{"compound": "Mn₂SSe", "space_group": "P6̄m2", "system": "at 4 GPa", "method": "SevenNet-0 (machine-learned potential)", "volume [Å³ per atom]": 13.7}
{"compound": "AsTe", "space_group": "Fm3̄m", "system": "-0.5% biaxial strain in the (001) plane", "method": "DFT-LDA", "volume [Å³ per atom]": 24.2}
{"compound": "Li₆CSe", "space_group": "P6̄m2", "method": "PET-OMAD-S (machine-learned potential)", "volume [Å³ per atom]": 13.1}
{"compound": "tetragonal zirconium(IV) oxide", "system": "+0.8% uniaxial strain along [100]", "method": "PET-OMAD-S (machine-learned potential)", "volume [Å³ per atom]": 11.1, "measured": "unstrained ZrO2 (P42/nmc): volume 11.16 Å³/atom (diffraction)"}
{"compound": "Ni-Cu-In compound NiCuIn", "space_group": "P3m1", "method": "MACE-MPA-0 (machine-learned potential)", "volume [Å³ per atom]": 14.6}
{"compound": "Heusler Ni₂MnSn", "method": "DFT-LDA", "volume [Å³ per atom]": 12.8, "measured": "volume 13.85 Å³/atom (diffraction)"}
{"compound": "barium yttrium protactinium oxide (Ba₂YPaO₆)", "space_group": "Fm3̄m", "method": "DFT (PBEsol)", "volume [Å³ per atom]": 16.7}
{"compound": "Ge₃Si₃N₈", "space_group": "P6̄", "method": "optB88-vdW", "volume [Å³ per atom]": 11.6}
{"compound": "rutile VO2", "space_group": "P42/mnm", "system": "spins alternating (110) planes", "method": "WC", "volume [Å³ per atom]": 9.7, "measured": "VO2 (P42/mnm): volume 9.77 Å³/atom (diffraction)"}
{"compound": "SnGeSi₂O₈", "space_group": "C2", "system": "-0.8% uniaxial strain along [100]", "method": "rigid-ion Morse (force field)", "volume [Å³ per atom]": 19.3}
{"compound": "lead cadmium tin telluride (Pb₃CdSn₂Te₆)", "space_group": "Amm2", "system": "-1% biaxial strain in the (100) plane", "method": "MACE-MPA-0 (machine-learned potential)", "volume [Å³ per atom]": 33.0}
{"compound": "GeSiO₄", "space_group": "P6₃mc", "method": "rigid-ion Morse (force field)", "volume [Å³ per atom]": 18.9}
{"compound": "iridium cobalt nickel silicide (IrCoNiSi₆)", "space_group": "Imm2", "method": "SevenNet-l3i5 (machine-learned potential)", "volume [Å³ per atom]": 13.9}
{"compound": "Cs2AgScCl6", "space_group": "P4/mmm", "method": "SevenNet-0 (machine-learned potential)", "volume [Å³ per atom]": 31.0}
{"compound": "InGa₃P₃As", "space_group": "P3m1", "method": "DFT-LDA", "volume [Å³ per atom]": 21.8}
{"compound": "lithium copper phosphide (LiCu₂P₂)", "space_group": "I4/mmm", "system": "-1.2% uniaxial strain along [001]", "method": "DFT (PBE)", "volume [Å³ per atom]": 14.4, "measured": "unstrained LiCu2P2 (I4/mmm): volume 14.43 Å³/atom (diffraction)"}
{"compound": "B2 ZrRu", "method": "DFT (PBEsol)", "volume [Å³ per atom]": 16.9, "measured": "volume 17.16 Å³/atom (diffraction)"}
{"compound": "Hf₃ZrS₄Se₄", "space_group": "P3m1", "system": "+2.4% biaxial strain in the (0001) plane", "method": "PBE+D3(BJ)", "volume [Å³ per atom]": 23.8}
{"compound": "sodium nitrite", "space_group": "Imm2", "method": "DFT (PBE)", "volume [Å³ per atom]": 14.0, "measured": "volume 13.00 Å³/atom (30 K, diffraction)"}
{"compound": "palladium cobalt selenide (PdCoSe₂)", "space_group": "R3̄m", "system": "+1.2% biaxial strain in the (0001) plane", "method": "DFT (PBEsol)", "volume [Å³ per atom]": 17.9}
{"compound": "Rh-Cu compound RhCu₂", "space_group": "P3̄m1", "method": "PET-OMAD-S (machine-learned potential)", "volume [Å³ per atom]": 12.2}
{"compound": "PbRuO3Se", "space_group": "Amm2", "method": "MACE-MPA-0 (machine-learned potential)", "volume [Å³ per atom]": 17.0}
{"compound": "Fe-Pt-Ni compound Fe₆PtNi", "space_group": "P4/mmm", "method": "PET-OMat-S (machine-learned potential)", "remark": "doubtful: it relaxed to a cell whose proportions differ from the given one's by over 8%", "volume [Å³ per atom]": 12.3}
{"compound": "SnSiS2F2", "space_group": "Pmn21", "method": "DFT-LDA", "volume [Å³ per atom]": 19.2}